Simulation summary

r²SCAN+rVV10 predicts that Nd3HfAs5 (P63/mcm, hexagonal) has a cell volume per atom of 22.8 Å3/atom. r²SCAN+rVV10 gives Ag3AuTe2 (I4132) a cell volume per atom of 23.2 Å3/atom. As measured, it has a volume of 23.30 Å³/atom (diffraction). r2SCAN gives silver orthovanadate (Ag3VO4) (P-43n, cubic) a cell volume per atom of 14.2 Å3/atom. As measured, Ag3VO4 (C2/c) has a volume of 14.55 Å³/atom (153 K, diffraction). r2SCAN gives Y2Ir (Pnma, orthorhombic) a cell volume per atom of 24.5 Å3/atom. r2SCAN predicts that AgGaAl6 (P-6m2, hexagonal) has a cell volume per atom of 16.2 Å3/atom. r²SCAN+rVV10 gives cesium selenocyanate (CsSeCN) (P4/nmm, tetragonal) a cell volume per atom of 28.9 Å3/atom. r²SCAN+rVV10 gives MgHfCr4Ga2 (P4/mmm, tetragonal) a cell volume per atom of 15.8 Å3/atom. r2SCAN predicts that Ti2VIr2B2 (Cmmm) has a cell volume per atom of 11.9 Å3/atom. r2SCAN gives ZnIn2GeO6 (R3, rhombohedral) a cell volume per atom of 11.1 Å3/atom. r²SCAN+rVV10 predicts that PaPdBi (F-43m, cubic) has a cell volume per atom of 25.1 Å3/atom. r²SCAN+rVV10 predicts that NaTlCl3 (R3, rhombohedral) has a cell volume per atom of 26.9 Å3/atom. HSE06+D3 gives Na2(NH2)Br (Cmm2, orthorhombic) a cell volume per atom of 14.6 Å3/atom.